First-principles data

| formula | symmetry | method | result | experimental value |
|---|---|---|---|---|
| triclinic O<sub>16</sub>Pt<sub>3</sub>S<sub>4</sub>Zr | P1 | DFT-HSE06 | calculated minimum vertical gap between the valence and conduction bands 2.20 eV | - |
| wurtzite-derived zinc antimony nitride | Cmc2<sub>1</sub> | HSE06+D3 | calculated minimum vertical gap between the valence and conduction bands 1.69 eV; calculated band gap with SOC 1.69 eV; density 6.48 g/cm^3; energy relative to competing phases 103 meV/atom | Zn2SbN3 (alloy, P63mc): band gap 1.55 eV (film, 4.25 K, near-band-edge photoluminescence) |